{"formula": "Ga3InSe3S", "sg": "P3m1", "case": "at 3 GPa", "xc": "PBE+D3(BJ)", "remark": "without LO-TO splitting", "highest optical phonon frequency at Γ [cm-1]": 330}
{"formula": "SnHf2SiO8", "sg": "I-4m2", "xc": "PBE", "C13 [GPa]": 134.0, "C33 [GPa]": 414.9, "C44 [GPa]": 52.77, "Poisson's ratio (Voigt–Reuss–Hill average)": 0.359, "isotropic aggregate VP [km/s]": 6.225, "polycrystalline transverse sound velocity [km/s]": 2.922}
{"formula": "Mo2STe3", "sg": "P-3m1", "case": "-1.5% biaxial strain in the (0001) plane", "xc": "rev-vdW-DF2", "strain component in the direction normal to (0001) [%]": 0.693}
{"formula": "SnSi4", "sg": "R-3m", "xc": "PET-OMAD-S (machine-learned potential)", "cell volume per atom [Å³/atom]": 22.6}
{"formula": "MoNb7N8", "sg": "P2/m", "xc": "PBEsol", "E_form [eV/atom]": -1.09}
{"formula": "Ge3Si3N8", "sg": "C2", "case": "-3% biaxial strain in the (100) plane", "xc": "PBEsol", "cell volume per atom [Å³/atom]": 10.2}
{"formula": "K2Cr2Al2O7", "sg": "P-3m1", "xc": "PBE+U", "total magnetic moment per atom [Bohr magnetons per atom]": 0.00}
{"formula": "KLaZr2O6", "sg": "P4/mmm", "xc": "PBE", "lowest optical-branch frequency at the BZ center (negative for an imaginary mode) [cm-1]": -86.17}
{"formula": "Zn5CdSe6", "sg": "Amm2", "xc": "PBE+D3(BJ)", "cell volume per atom [Å³/atom]": 25.8}
{"formula": "NbLiS3", "sg": "R3c", "xc": "r²SCAN", "electron effective mass [m0]": 0.64}
{"formula": "Ti2Zr3HfN6", "sg": "Amm2", "case": "-3% biaxial strain in the (001) plane", "xc": "r²SCAN", "maximum distance from N to its first-shell neighbors [angstrom]": 2.420, "strain component in the direction normal to (001) [%]": 1.642}
{"formula": "Sb2Se2Te", "case": "sheet", "xc": "PBE", "unit-cell edge length a [angstrom]": 4.147, "average nearest-neighbor distance [angstrom]": 2.930, "distance between the outermost atomic planes [angstrom]": 6.995, "minimum first-shell coordination distance d_min of Sb [angstrom]": 2.826, "maximum distance from Sb to its first-shell neighbors [angstrom]": 3.033}
{"formula": "ZrSi5N8", "sg": "Pm", "xc": "GFN1-xTB (tight binding)", "theoretical smallest valence-to-conduction band gap at the same k-point [eV]": 1.601}
{"formula": "CdSnS2", "sg": "P4mm", "case": "on the lattice of SnZnS2", "xc": "LDA", "mean Fermi velocity ⟨vF⟩ [10⁵ m/s]": 3.621}
{"formula": "SrHF", "sg": "F-43m", "xc": "PBEsol", "E_form [eV/atom]": -2.25}
{"formula": "TiMg2GeO6", "sg": "R3", "xc": "PBEsol0", "theoretical smallest valence-to-conduction band gap at the same k-point [eV]": 5.619}
{"formula": "TiLi4O4", "sg": "Cmcm", "xc": "LDA", "remark": "doubtful", "hole eff. mass (directional harmonic avg.) [m0]": 2.250}
{"formula": "TiBaO2S", "sg": "Pm", "xc": "PBE", "remark": "doubtful", "electron effective mass [m0]": 1.04}
{"formula": "zincblende Si0.5Ge0.5", "xc": "PBE", "remark": "doubtful: it includes the strain energy of another functional's geometry", "E_form [eV/atom]": 0.03}
{"formula": "Mn2Sb2Fe2O9", "sg": "P21/c", "xc": "PBE+U", "E_form [eV/atom]": -1.81}
{"formula": "WN2", "sg": "Fd-3m", "case": "+1.5% uniaxial strain along [001]", "xc": "PET-MAD-S 1.6 (machine-learned potential)", "cell volume per atom [Å³/atom]": 25.8, "expt.": "unstrained WN2 (R-3m): volume 13.18 Å³/atom (diffraction)"}
{"formula": "BaS2", "sg": "I4/mmm", "xc": "r²SCAN", "hole eff. mass (directional harmonic avg.) [m0]": 1.251}
{"formula": "MgCu2HfO4", "sg": "P-6m2", "case": "on the lattice of MgCu2TiO4", "xc": "PBE", "average nearest-neighbor distance [angstrom]": 2.037, "mean distance d_avg of the 5 nearest atoms from the Hf site [angstrom]": 2.051}
{"formula": "InScYN3", "sg": "P3m1", "xc": "PET-OMat-S (machine-learned potential)", "VRH shear modulus G [GPa]": 91.88, "Young's modulus (Voigt–Reuss–Hill average) [GPa]": 231.8, "C11 [GPa]": 316.1, "C12 [GPa]": 99.19, "C13 [GPa]": 80.98, "C33 [GPa]": 306.1}
{"formula": "AlB3N2P2", "sg": "Cm", "xc": "vdW-DF2", "remark": "doubtful: it includes the strain energy of another functional's geometry", "E_form [eV/atom]": -0.58}
{"formula": "ZnMg2O3", "sg": "P-3m1", "xc": "PBEsol", "unit-cell edge length a [angstrom]": 3.476, "unit cell dimension c [angstrom]": 12.77, "mass density [g/cm³]": 4.025, "average nearest-neighbor distance [angstrom]": 2.007, "minimum first-shell coordination distance d_min of O [angstrom]": 2.007, "maximum distance from O to its first-shell neighbors [angstrom]": 2.179}
{"formula": "SnZr2Hf2O10", "sg": "R-3m", "xc": "r²SCAN", "hole eff. mass (directional harmonic avg.) [m0]": 0.858}
{"formula": "PtMn3N", "sg": "R-3m", "xc": "PBEsol", "unit-cell edge length a [angstrom]": 5.392, "unit cell dimension c [angstrom]": 6.554, "mass density [g/cm³]": 11.29, "average nearest-neighbor distance [angstrom]": 2.058, "minimum first-shell coordination distance d_min of Pt [angstrom]": 2.683, "maximum distance from Pt to its first-shell neighbors [angstrom]": 2.696}
{"formula": "ordered GaSe0.5S0.5", "sg": "Pmn2_1", "xc": "PBEsol", "mass density [g/cm³]": 4.923, "unit-cell edge length a [angstrom]": 3.740, "mean distance d_avg of the 4 nearest atoms from the Ga site [angstrom]": 2.428}
{"formula": "HfMg2SiO6", "sg": "Cc", "xc": "MACE-MPA-0 (machine-learned potential)", "E_form [eV/atom]": -3.06}
{"formula": "TiFe2PbO6", "sg": "R3", "case": "on the lattice of PbFe2SnO6", "xc": "PBEsol", "theoretical bandgap [eV]": 0.76}
{"formula": "hcp Cu", "sg": "P6_3/mmc", "case": "-2.4% biaxial strain in the (11-20) plane", "xc": "PBE", "cell volume per atom [Å³/atom]": 11.6, "expt.": "unstrained Cu (Fm-3m): volume 11.83 Å³/atom (diffraction)"}